DFT results

Formula & Functional & Volume [Å³/atom] & lab value \\
\hline
wurtzite CdSe & r²SCAN & 29 & volume = 28.05 Å³/atom (diffraction) \\